DFT (r2SCAN) gives a neutral K vacancy in KNbO3 [Amm2] (30-atom cell) (remark: doubtful) a net μ_spin per cell of 0.337 μ_B and a largest atomic spin magnetic moment of 0.034 μ_B.

PBE+D3(BJ) gives a 2D sheet of Mo₂S₂SeTe [Pm] (2 layers) a cleavage energy Ecl of 0.59 J m⁻².

rSCAN predicts that the rock-salt PbSe (001) surface [Fm3̄m] (9.4 Å film) has an IP of 4.68 eV.

DFT (LDA) gives In substituting for Mg (next to 7 Mg and 7 Sc) in ScMg2 [I41/amd] (12.5% In) a mean density of states in a window of roughly ±0.4 eV centred on EF of 0.908 states/eV per atom.

hybrid DFT (HSE06) gives a 2D sheet of BAs [P6₃/mmc] (2 layers) an electron affinity (EA) of 4.60 eV.

HSE03 predicts that 4H-SiC has a calculated bandgap of 2.94 eV. In experiments on it, the band gap is 3.2 eV (4H, scanning tunnelling spectroscopy).

DFT-PBE gives the W₂Si₃Ge (010) surface [Amm2] (6.9 Å film) an electron work function of 4.34 eV.

DFT-PBE gives the (11-20) surface of MgSnN2 [R3m] (8.4 Å film) an electron affinity (EA) of 4.48 eV.

DFT-PBEsol predicts that TiIn [P4/mmm] has a mean density of states in a window of roughly ±0.2 eV centred on EF of 0.790 states/eV per atom and an average Fermi velocity of 3.710 10⁵ m/s.

DFT-PBE gives S substituting for As (3-fold site) in a sheet of As2Te3 (8.33% S) an electron work function of 4.66 eV.

DFT-PBE gives the (100) surface of CrCTe [Pmn21] (8.5 Å film) a ⟨dNN⟩ of 2.014 Å, a film thickness (nucleus to nucleus) of 8.960 Å and a minimum distance between any two atoms of 1.901 Å.

rVV10 gives Co₂PdPt₃Ni₂ [Amm2] (remark: doubtful: it includes the strain energy of another functional's geometry) a formation energy from the elements of 0.01 eV per atom.

DFT-PBE predicts that a Mg atom occupying an In lattice site (Mg_In) (next to 3 As and 1 Sb) in In₂AlAsSb₂ [P3m1] (25% Mg) has a unit-cell parameter a of 4.431 Å, a unit-cell parameter c of 11.14 Å, a doped-site bond distance d_avg, averaged over the 4 nearest neighbours of 2.722 Å and a per-atom volume change ΔV/V0 of -1.335 %.

DFT-PBE predicts that LaMg₂In₉ [P3̄m1] has a calculated bandgap of 0.00 eV.

DFT (LDA) gives a (11-20) film of CoPt (about 8 Å thick ({110} on the underlying cubic axes), with Ir for the outermost Co) a ⟨dNN⟩ of 2.530 Å, a height difference Δz between the highest and lowest atoms of 6.740 Å and a nearest-neighbor distance between a substituted site and the rest of the film of 2.472 Å.

DFT (r2SCAN) gives Sn2Si4C5Ge [P3m1] a mean density of states in a window of roughly ±0.4 eV centred on EF of 0.111 states/eV per atom.

DFT-PBE gives the Fe₂VN₃ (112̄0) surface [P3m1] (6.0 Å film) a mean density of states in a window of roughly ±0.2 eV centred on EF of 0.753 states/eV per atom, a spin polarization near the Fermi level of -15.28 % and a largest atomic spin magnetic moment of 1.257 μ_B.

DFT (r2SCAN) gives a neutral S vacancy defect (v_S) (site 6 of 7) in Mo₃ReS₇Te [P3m1] (36-atom cell, from the pure elements) (remark: doubtful: it includes the strain energy of another functional's geometry) an energy of formation of 2.98 eV.

PBE+rVV10L predicts that a neutral Ga vacancy (site 1 of 3) in InGa3S4 [P3m1] (32-atom cell) (remark: doubtful: the moment doesn't fit the electron count, so bands are partly filled on this k-mesh) has a net μ_spin per cell of 0.503 μ_B and a largest atomic spin magnetic moment of 0.049 μ_B.

DFT-PBEsol gives Ga substituting for Si in 3R-CaSi2 [R-3m] (under -1.2% of biaxial strain in the (0001) plane, 1 in 32) a mean density of states in a window of roughly ±0.4 eV centred on EF of 0.221 states/eV per atom.

DFT (LDA) predicts that the (010) surface of HfTiN2 [C2/m] (7.7 Å film) has an E_surf of 3.26 J m⁻².

SevenNet-l3i5 (machine-learned potential) predicts that Ta5NbHgSn [Pmm2] has a bulk modulus B of 182 GPa.

HSE06@PBE gives a neutral O vacancy defect (v_O) (site 3 of 6) in GaAlO₃ [P1] (30-atom cell) a calculated largest Eg near the Fermi energy of 4.254 eV and a calculated gap between the highest occupied and lowest unoccupied levels of 4.254 eV. As measured, GaAlO3 (alloy, R-3c) has a band gap of 6.45 eV (film, XPS energy-loss onset).

RPBE gives the LaNiBN (001) surface [P4/nmm] (7.5 Å film) an electron work function of 1.96 eV.

DFT-PBEsol predicts that a N atom occupying an O lattice site (N_O) in Gd₂O₃ [Ia3̄] (1 in 24) (remark: doubtful) has a unit-cell parameter a of 10.73 Å, a doped-site bond distance d_avg, averaged over the 4 nearest neighbours of 2.320 Å and a per-atom volume change ΔV/V0 of 0.131 %.

DFT-PBE gives the (110) surface of zinc-blende CuCl [F-43m] (9.4 Å film) (remark: doubtful: it includes the strain energy of another functional's geometry) an E_surf of -0.06 J m⁻².

hybrid DFT (HSE06) predicts that a (110)-cut slab of KF (about 11 Å thick, with Ag for the outermost K) has a calculated bandgap of 3.87 eV.

DFT-PBEsol gives the AlB2-type CaGa₂ (112̄0) surface (4.3 Å film) a mean density of states in a window of roughly ±0.2 eV centred on EF of 0.800 states/eV per atom.

DFT (r2SCAN) gives Ti2SiGeO8 [Immm] a mean nearest-neighbour (NN) distance of silicon for a coordination number of 6 of 1.810 Å.

DFT-PBEsol predicts that a Cs atom occupying a K lattice site (Cs_K) (20-fold site) in glaserite K₃NaS₂O₈ (1 in 9) has a unit-cell parameter a of 5.717 Å, a unit-cell parameter c of 7.402 Å, a mean dopant–nearest-neighbour distance of 2.779 Å and a per-atom volume change ΔV/V0 of 3.256 %.

DFT-PBE predicts that the Ag₂In (112̄0) surface [R3m] (4.5 Å film) has an E_surf of 0.63 J m⁻².

DFT-PBE gives the (110) face of anatase (TiO₂) (12.0 Å film) an E_surf of 1.09 J m⁻². In experiments on TiO2 (anatase, I41/amd), the mean surface energy is 0.7 J/m².